Calculated properties

At the HSE06@PBE level, zincblende SZn(110) surface (11.4 Å film) shows an ionization potential of 6.87 eV. Experimentally, the (110) surface of SZn (F-43m) has an ionisation energy of 7.5 eV ((110) face, photoemission).
According to PBEsol+D3(BJ), a neutral Al interstitial in Al2AsP [P3m1] (48-atom cell, from the pure elements) (remark: doubtful: it includes the strain energy of another functional's geometry) has a formation enthalpy of 2.95 eV.
At the DFT-LDA level, InAlGa2O6 [R3] shows a theoretical density of 6.335 g/cm³, an average nearest-neighbour interatomic distance of 1.921 Å, a cell parameter a of 5.036 Å, a cell parameter along the c axis of 13.51 Å, an average distance between Ga and its 6 nearest neighbours of 2.002 Å and an average distance between Al and its 6 nearest neighbours of 1.917 Å.
According to GGA-PBE, a neutral Li-on-Au antisite defect in AuLi$_3$ [#225] (32-atom cell) has a density of states within about 0.4 eV of the Fermi energy of 0.345 states/eV per atom.
According to LAK, a P substitutional on O (2-fold site) in BiNbO$_8$Si$_2$ [#119] (1 in 24) has a total magnetization of the cell of 1 Bohr magnetons and a highest spin moment of any atom of 0.331 Bohr magnetons.
According to r2SCAN meta-GGA, ordered Ba$_{0.5}$Sr$_{0.5}$O(110) surface [#123] (10.7 Å film) has a calculated band-gap energy of 2.35 eV.
According to PBE+D3(BJ), Ga2AlInAs3Sb [Pmm2] (remark: doubtful: it includes the strain energy of another functional's geometry) has a ΔE$_f$ of -0.23 eV/atom.
At the r2SCAN meta-GGA level, CGe$_3$Si$_4$ [#6] shows a calculated HOMO-LUMO gap of 0.036 eV.